Calculated properties

Pt6Ge2Si (P-6)
functional: PET-OMat-S (machine-learned potential)
remark: without LO-TO splitting
highest zone-center phonon frequency: 349 cm⁻¹

As2Se3, two-dimensional (2D) nanosheet
functional: DFT (r2SCAN)
electron affinity: 4.5 eV

Pb4Ti2Sb2O13 (Imm2, orthorhombic), (100) plane strained biaxially by +1.5%
functional: DFT-PBE
lattice constant a: 7.357 Å
lattice constant b: 7.589 Å
lattice constant c: 10.75 Å
density: 7.612 g/cm³
mean distance to the nearest neighbour: 2.062 Å
shortest distance from Pb to its first shell of neighbours: 2.304 Å

rock-salt SiC (Fm-3m, cubic), (001) biaxial strain, ε∥ = +3%, ε⊥ = 0
functional: PET-MAD-S 1.6 (machine-learned potential)
remark: without LO-TO splitting
highest zone-center phonon frequency: 429 cm⁻¹
experiment: unstrained SiC (3C (zinc blende), F-43m): highest zone-centre phonon = 797.5 cm⁻¹ (292 K, FTIR reflectance)

Nb4RuAlC2 (P-3m1, trigonal), [0001]–[11-20] shear strain: +6.75%
functional: LAK
density of states within about 0.4 eV of the Fermi level: 0.413 states/eV per atom

Na2FeO4 (Cmcm, orthorhombic), (001) plane strained biaxially by -2.4%
functional: DFT-PBE
lattice constant a: 5.761 Å
lattice constant b: 9.123 Å
lattice constant c: 7.339 Å
density: 2.855 g/cm³
mean distance to the nearest neighbour: 1.855 Å
shortest distance from Fe to its first shell of neighbours: 1.642 Å
experiment: Na2FeO4 (Cmcm): a = 5.675, b = 9.349, c = 7.16 Å (powder, diffraction cell quoted from ICSD 50478, on the paper's own axes)

Ta4CoNi3Si4 (Pm)
functional: DFT-PBEsol
remark: doubtful: it includes the strain energy of another functional's geometry
formation energy: -0.7 eV per atom

La3FeAl2O9 (P4/mmm, tetragonal)
functional: DFT-PBEsol
density of states within about 0.4 eV of the Fermi level: 0.186 states/eV per atom
spin polarisation near the Fermi level: -58.66 %

Ge3N4 (I-43d, cubic), (110) plane strained biaxially by -1.5%
functional: HSE06@PBE
calculated band gap: 3.2 eV

MgO (F-43m)
functional: LDA+U
calculated smallest direct gap: 3.375 eV
experiment: MgO (rock-salt, Fm-3m): band gap = 8.0 eV (approximate value)

Mg2SiO4 (P-3m1), +3% biaxial strain in the (10-10) plane, other dimensions held
functional: DFT-PBEsol
mean distance to the nearest neighbour: 1.795 Å
shortest distance from Mg to its first shell of neighbours: 2.100 Å
longest distance from Mg to its first shell of neighbours: 2.302 Å

TiOsP (P-62m), -1% biaxial strain in the (10-10) plane
functional: DFT (r2SCAN)
energy relative to the unstrained cell: 4.094 meV/atom
mean in-plane stress, positive in tension: -4.662 GPa

Al2Ga2NP3 (R3m), at 6 GPa
functional: DFT-PBEsol
calculated band gap: 0.0 eV

VFe (Cmmm, orthorhombic)
functional: DFT-PBE
density of states within about 0.4 eV of the Fermi level: 0.889 states/eV per atom
largest spin moment on one atom: 1.722 μB
experiment: VFe (Pm-3m): ordered moment = 0.9 μB (for Fe, ordered alloy, sublattice average, slight atomic disorder, neutron diffraction)

L12 ZnPt3, at the lattice parameters of NiPt3
functional: WC
calculated band gap: 0.0 eV

CaZnW2O8 (P2, monoclinic)
functional: PET-OMAD-S (machine-learned potential)
lowest optical phonon at the zone centre (negative if imaginary): 64.64 cm⁻¹

ordered HfS1.5Se0.5 (P3m1, trigonal)
functional: HSE06@PBE
calculated smallest direct gap: 2.292 eV

WMoN2 (Pmma), +1% uniaxial strain along [010]
functional: SevenNet-l3i5 (machine-learned potential)
volume: 10 Å³ per atom

Se (P3121, trigonal), (0001) plane strained biaxially by +3%
functional: PBE+D3(BJ)
lattice constant a: 4.181 Å
lattice constant c: 5.055 Å
density: 5.139 g/cm³
mean distance to the nearest neighbour: 2.431 Å
shortest distance from Se to its first shell of neighbours: 2.431 Å
longest distance from Se to its first shell of neighbours: 2.431 Å
experiment: unstrained Se (P3121): a = 4.364 Å (300 K); unstrained Se (gray (metallic), hexagonal, P3121): density = 4.81 g/cm³ (293 K)

Co2Pt3PdNi2 (Pmm2)
functional: DFT (LDA)
calculated band gap: 0.0 eV

Ti3CN2 (P-3m1)
functional: DFT-PBE
volume: 10 Å³ per atom

Li3VF6 (P21/c, monoclinic)
functional: PBE+U
lattice constant a: 5.131 Å
lattice constant b: 5.134 Å
lattice constant c: 9.513 Å
β of the conventional cell: 122.5 °

cubic CaRuO3
functional: DFT-PBEsol
density: 5.433 g/cm³
mean distance to the nearest neighbour: 2.093 Å
lattice constant a: 3.867 Å
mean distance from the Ca site to its 12 nearest neighbours: 2.734 Å

Cr (Im-3m, cubic)
functional: DFT-PBEsol
bulk modulus: 285 GPa
experiment: bulk modulus = 160 GPa (298 K)

HfVO4 (P-4m2, tetragonal)
functional: revTPSS
remark: doubtful: it includes the strain energy of another functional's geometry
formation energy: -2.8 eV per atom

CdHgBeTe3 (P3m1, trigonal), uniaxial strain ∥ [1-100]: +0.75%
functional: DFT-PBE
volume: 32 Å³ per atom

ordered Ga0.8Al0.2As (I-4, tetragonal), (001) plane strained biaxially by -0.8%
functional: PET-OMat-S (machine-learned potential)
energy relative to the unstrained cell: 1.052 meV/atom
mean in-plane stress, positive in tension: -0.867 GPa

CaPd5 (P6/mmm), +0.8% biaxial strain in the (0001) plane
functional: SevenNet-0 (machine-learned potential)
lowest optical phonon at the zone centre (negative if imaginary): -37.30 cm⁻¹

RuCoNiAl6 (P-3m1, trigonal)
functional: DFT-PBEsol
density of states within about 0.4 eV of the Fermi level: 0.512 states/eV per atom

CdHgTe2 (R3m)
functional: DFT (r2SCAN)
energy relative to the P-6m2 structure: -150.0 meV/atom

La2FeGaO6 (P4/mmm, tetragonal)
functional: DFT-PBEsol
volume: 11 Å³ per atom

ordered GeS1.5Se0.5, two-dimensional (2D) nanosheet
functional: DFT (r2SCAN)
remark: doubtful
electron affinity: 5.6 eV